C16H8Cl2Cu2N4O2 (P-1): theory against experiment

Volume
- calculated, r2SCAN+rVV10: 10.25 Å³/atom
- lab: 10.80 Å³/atom (291 K, diffraction)